Calculated properties

GeSiCSn in Pmm2 by AM05 -> heat of formation 0.42 eV per atom
ZrTi2O6 in C2 by PBEsol -> average volume per atom 21.1 Å^3/atom
ZnSnO2 in P4mm by MACE-MPA-0+D3(BJ) (machine-learned potential) -> average volume per atom 16.5 Å^3/atom
Cd2NiH4 in Cmmm by r2SCAN -> average volume per atom 10.3 Å^3/atom
VAlO3 in R32, uniaxial ε_[11-20] = +3%, ε⊥ = 0 by revPBE -> calculated electronic band gap 0.00 eV
γ-SnF2 in P41212 by PBEsol -> unit cell dimension a 5.050 angstrom, cell length c 8.181 angstrom, crystallographic density Dx 4.988 g/cm³, average nearest-neighbor distance 2.127 angstrom [expt.: SnF2 (C2/c): density 4.85 g/cm³ (293 K)]
titanium disilicide in Fm-3m by LDA (remark: doubtful: it includes the strain energy of another functional's geometry) -> energy relative to the Fddd phase 750.5 meV/atom
AgTlI2 in I4/mcm, (001) in-plane biaxial strain of -0.5% by PBEsol -> average volume per atom 31.7 Å^3/atom [expt.: unstrained AgTlI2 (I4/mcm): volume 33.30 Å³/atom (diffraction)]
Sc2MnFeO6 in R3 by RPBE -> electronic density of states near the Fermi level (within about 0.2 eV) 0.368 states/eV per atom, spin polarization P close to the Fermi level -100 %, largest single-site spin moment (m_max) 3.691 μB
Fe5Pt3 in Im-3m, lattice parameters set to Fe5Co3 values by AM05 -> electronic density of states near the Fermi level (within about 0.2 eV) 1.315 states/eV per atom, spin polarization P close to the Fermi level -68.25 %, largest single-site spin moment (m_max) 2.643 μB
SnGe4SeTe4 in Cm by r2SCAN+rVV10 -> average volume per atom 27.4 Å^3/atom
wurtzite indium arsenide in P63mc by HSE06 -> calculated electronic band gap 0.19 eV [expt.: InAs (wurtzite, P63mc): band gap 0.44 eV (nanostructure, 300 K, polarized photocurrent spectroscopy)]
Nb2O5 in Cmcm, on the lattice of V2O5 by PBE+D3(BJ) -> average nearest-neighbor distance 1.836 angstrom, average distance from the Nb site to its 5 nearest neighbors 1.966 angstrom
Sr2HfRuO6 in I4/m, on the lattice of Sr2TiRuO6 by PBE -> electronic density of states near the Fermi level (within about 0.2 eV) 0.245 states/eV per atom, spin polarization P close to the Fermi level -95.38 %, largest single-site spin moment (m_max) 1.203 μB
Sn4S5Se3 in Cm by PBE+D3(BJ) -> minimum first-shell distance around Sn 2.590 angstrom, longest Sn–neighbour distance in the first coordination sphere 2.706 angstrom
Hf3SnO8 in P-4m2, at p = 6 GPa by PBEsol -> average volume per atom 10.7 Å^3/atom
cubic diamond (carbon), (001) in-plane biaxial strain of +2% by PBEsol -> strain energy 15.56 meV/atom, mean in-plane stress (negative in compression) 21.79 GPa
Li2TaNbO6 in Amm2, at 20 GPa by PBEsol -> softest optical mode frequency at q = 0 (negative if unstable) -135.3 cm⁻¹, relative permittivity εr (electronic contribution, averaged over directions) 3.856, directionally averaged long-wavelength refractive index 1.964
SnGeBi4Se8, two-dimensional structure, isotropic in-plane strain of -1.2% by HSE06 (remark: doubtful) -> electron affinity 5.51 eV
TiNb2CN2 in I4mm by LDA (remark: doubtful: it includes the strain energy of another functional's geometry) -> heat of formation -1.37 eV per atom
silica in I4/mmm by PBEsol -> unit cell dimension a 8.977 angstrom, cell length c 5.255 angstrom, crystallographic density Dx 1.885 g/cm³, average nearest-neighbor distance 1.611 angstrom, minimum first-shell distance around O 1.608 angstrom, longest O–neighbour distance in the first coordination sphere 1.615 angstrom [expt.: SiO2 (phase not stated): density 2.65 g/cm³ (crystalline)]
CoNiPAs in Pmm2, at p = 8 GPa by r2SCAN -> unit cell dimension a 3.431 angstrom, unit cell dimension b 4.881 angstrom, cell length c 5.905 angstrom, crystallographic density Dx 7.506 g/cm³, average nearest-neighbor distance 2.294 angstrom, minimum first-shell distance around Co 2.261 angstrom
MgCd2Zn3O6 in Cm, (100) in-plane biaxial strain of +1.2% by r2SCAN -> average volume per atom 13.4 Å^3/atom
CdI2-type MgI2 in P-3m1, +1% biaxial strain in the (0001) plane by LDA -> calculated lowest direct bandgap 3.624 eV